Q: What does the RPA on formation and cohesion (on PBEsol's orbitals) give for alpha-LiAlO2?
A: The formation energy by the RPA is -2.99 eV per atom and the cohesive energy by the RPA is 5.36 eV per atom.
Experiment gives LiAlO2 (P41212) a formation enthalpy of -1190 kJ/mol (298 K, Kubaschewski's thermochemical tables).

Q: What does r2SCAN+rVV10 give for orthorhombic CsRb2Tl2Br5 (Immm)?
A: The magnetic moment is 0.0 μB per atom.